Calculations on WNb$_{2}$C$_{3}$ (space group #164) (at 2.5 GPa) with PBE yield a change in cell volume of -0.764 %. Calculations on YbZn2Sb2 (space group P-3m1) (on the lattice of YbMg2Sb2) with PBEsol yield a c$_{33}$ of 50.65 GPa, a c$_{44}$ of 13.65 GPa, a Poisson's ratio (Voigt–Reuss–Hill average) of 0.239, a longitudinal sound speed in the polycrystalline material of 2.831 km s⁻¹, a polycrystalline shear wave velocity of 1.659 km s⁻¹ and a Debye temperature from elastic wave velocities of 181.5 K. When unstrained YbZn2Sb2 (trigonal CaAl2Si2 type, P-3m1) is measured, the Debye temperature is 204 K (calorimetric, specific heat). Calculations on SiGe (space group #187) (uniaxially strained by -1.6% along [11$\bar{2}$0]) with GFN1-xTB (tight binding) yield a lowest zone-center optical phonon frequency (negative if imaginary) of 46.65 1/cm. With PBE, we obtain for Ta4WHfC6 (space group P3m1) an E$_{f}$ of -0.58 eV atom⁻¹. With PBE, we obtain for PtNiAl$_{3}$ (space group #156) ((11$\bar{2}$0)-plane biaxial strain: -1.5%) a calculated energy band gap of 0.00 eV. Calculations on MgCd$_{2}$HgSe$_{4}$ (space group #25) (uniaxially strained by -3% along [010]) with MACE-MPA-0 (machine-learned potential) yield a volume of 29.3 Å3/atom. With LDA, we obtain for m-Ni$_{4}$B$_{3}$ ((001)-plane biaxial strain: +2%) a volume of 8.2 Å3/atom. As measured, unstrained Ni4B3 (C2/c) has a volume of 8.52 Å³/atom (diffraction). With PBEsol, we obtain for InBP$_{2}$ (space group #115) a density of 4.444 g/cm³, an average nearest-neighbor distance of 2.166 angstrom, a unit cell dimension a of 3.556 angstrom, a unit-cell edge length c of 5.544 angstrom and an average nearest-neighbor distance at the 2-coordinate P site of 2.061 angstrom.